Calculated properties

LiPt2Ge [Fm-3m, No. 225]
functional: DFT-LDA
mean density of states in a window of roughly ±0.2 eV centred on EF: 0.545 states/eV per atom
Fermi-surface average of vF: 5.723 10⁵ m/s

boron nitride [Fmm2, No. 42], +2.4% uniaxial deformation along [100]
functional: r2SCAN+rVV10
mh* (harmonic average over directions): 0.931 m₀
strain energy: 13.27 meV per atom
applied uniaxial stress (σ > 0 for tension): 20.01 GPa

LaFeO3 [R-3c]
functional: DFT (PBE)
mean density of states in a window of roughly ±0.2 eV centred on EF: 0.515 states/eV per atom
spin polarisation of the electronic states near the Fermi level: -54.67 %
highest spin magnetic moment among all atomic sites: 2.709 μB
experiment: LaFeO3 (Pnma): ordered moment 3.77 μB (powder, for Fe, time-of-flight neutron diffraction)

GeBi2Te4 [R3m, No. 160], under biaxial strain of -3% in the (0001) plane
functional: r2SCAN+rVV10
calculated minimum direct energy gap: 0.669 eV
experiment: unstrained GeBi2Te4 (trigonal, R-3m): band gap 0.19 eV

AlB7N8 [Cmm2, No. 35], -1% uniaxial deformation along [100]
functional: MACE-MPA-0+D3(BJ) (machine-learned potential)
remark: doubtful: it relaxed to a cell whose proportions differ from the given one's by over 8%
strain energy: 1.605 meV per atom
applied uniaxial stress (σ > 0 for tension): -4.973 GPa

YPaO4 [I41/amd, No. 141], under biaxial strain of +4.5% in the (001) plane
functional: HSE06 hybrid DFT
calculated minimum direct energy gap: 4.173 eV

Cu3Sn [P63/mmc, No. 194], -1.5% uniaxial deformation along [1-100]
functional: MACE-MPA-0 (machine-learned potential)
lowest optical phonon frequency at Γ (imaginary shown as negative): 78.34 cm-1

Cd2Hg2S3Te [P3m1]
functional: PBE+D3
bulk modulus: 50 GPa

WTi4C5 [R-3m], -1.5% biaxial strain in the (0001) plane
functional: DFT (PBEsol)
lattice parameter along the a axis: 2.993 Å
lattice parameter c: 37.74 Å
density ρ: 7.409 g/cm^3
nearest-neighbor distance averaged over all atoms: 2.131 Å
minimum distance from W to its nearest neighbors: 2.147 Å
longest W bond length in the first coordination shell: 2.147 Å

In3GaTeSe3 [P3m1, No. 156]
functional: PBE+D3(BJ)
ΔEf: -0.43 eV/atom

RbCl [Pm-3m], +2.4% biaxial strain in the (110) plane, other dimensions held
functional: GW (G0W0 from PBEsol)
calculated minimum direct energy gap: 7.544 eV
experiment: unstrained RbCl (NaCl type, Fm-3m): band gap 8.2 eV

WCrO6 [P4/mmm, No. 123], constrained to the WMoO6 lattice
functional: DFT (PBE)
mean density of states in a window of roughly ±0.2 eV centred on EF: 0.503 states/eV per atom
highest spin magnetic moment among all atomic sites: 0.001 μB
spin polarisation of the electronic states near the Fermi level: 13.87 %

VSi4C5 [P3m1, No. 156]
functional: PET-OMat-S (machine-learned potential)
lowest optical phonon frequency at Γ (imaginary shown as negative): 109.8 cm-1

CdHgSeTe [R3m, No. 160], constrained to the MgHgSeTe lattice
functional: DFT (PBEsol)
nearest-neighbor distance averaged over all atoms: 2.671 Å
average nearest-neighbor distance at the 4-coordinate Cd site: 2.691 Å

Zr3NbC4 [R-3m]
functional: DFT (PBE)
lattice parameter along the a axis: 3.286 Å
lattice parameter c: 32.25 Å
density ρ: 6.849 g/cm^3
nearest-neighbor distance averaged over all atoms: 2.312 Å

Cs2CuBiF6 [Fm-3m, No. 225]
functional: DFT (PBEsol)
calculated E_gap: 1.11 eV

In4P2AsSb [P-4m2, No. 115], (001)-plane biaxial strain: +1.5%, cell clamped out of plane
functional: DFT (PBEsol)
remark: without LO-TO splitting
highest optical phonon frequency at Γ: 290 cm-1

GeSiN2O [Cm, No. 8], -3% uniaxial deformation along [100]
functional: HSE06@PBE
calculated minimum direct energy gap: 4.972 eV

titanium nitride [Fm-3m, No. 225], constrained to the InN lattice
functional: DFT (PBEsol)
remark: doubtful
isotropic shear modulus μ (Hill approximation): 53.97 GPa
Hill-averaged Young's modulus: 121.0 GPa
c11: 73.60 GPa
experiment: unstrained TiN (NaCl type, Fm-3m): Young's modulus 390 GPa; unstrained TiN (cubic, Fm-3m): shear modulus 192 GPa

NaSr2TaS6 [Fm-3m]
functional: SevenNet-l3i5 (machine-learned potential)
remark: without LO-TO splitting
highest optical phonon frequency at Γ: 404 cm-1

ScIn3N4 [Cm, No. 8], under biaxial strain of +1.6% in the (001) plane
functional: PET-OMat-S+D3(BJ) (machine-learned potential)
strain energy: 4.907 meV per atom
direction-averaged in-plane stress σip (positive for tension): 3.115 GPa

Mg4SnN4 [P-43m, No. 215]
functional: DFT (PBE)
average volume per atom: 13.8 Å^3/atom

CoPd2Au2Cu [Pm, No. 6], under biaxial strain of +1% in the (001) plane
functional: DFT (PBE)
net magnetic moment μ: 0.38 Bohr magnetons per atom

Rh3PtNi2Al6 [P4mm, No. 99], under biaxial strain of -1.5% in the (001) plane
functional: r2SCAN meta-GGA
strain along the (001) plane normal: 2.445 %